DFT results

formula	space group	case	method	result	experiment
Mg3ZrCu4	R-3m	(10-10) surface, 3.8 Å film	DFT (r2SCAN)	work function 3.39 eV	-
TaVO5	P4/n	-	PET-OMAD-S (machine-learned potential)	atomic volume 13.2 Å³/atom	TaVO5 (Pnma): volume = 16.19 Å³/atom (diffraction)
YbNiGa(001) surface	Pnma	film 14.7 angstroms in thickness	DFT (r2SCAN)	surface energy σ 1.40 J/m2	-
BaMg2Ga6	Immm	Sr substituting for Ba (SrBa), substituted fraction x = 1/4	WC	electronic DOS in a window of about ±0.4 eV centered on the Fermi energy 0.320 states/eV per atom	-